Simulation summary

Compound	Space group	Method	ΔH_f [eV atom⁻¹]	observed
NaAl11O17	P63/mmc, #194	r2SCAN	-3.24	-
FeB-type YPt	Pnma, #62	r²SCAN+rVV10	-1.32	formation enthalpy = -208 kJ/mol (powder, direct synthesis calorimetry at 1473 K)
Pb3(B3O7)(NO3)	Pnma, #62	r²SCANh	-1.74	-
Ba5In4Te4S7	Imm2, #44	r2SCAN	-1.57	-